Simulation summary

When CsRbNiH4 in I-4m2 is calculated with DFT (r2SCAN), the volume per atom is 22 Å3/atom.

When phosphorus sesquisulfide in R$\bar{3}$m is calculated with r²SCAN+D3(BJ), the volume per atom is 18 Å3/atom. In experiments on P4S3 (Pnma), the volume is 24.29 Å³/atom (diffraction).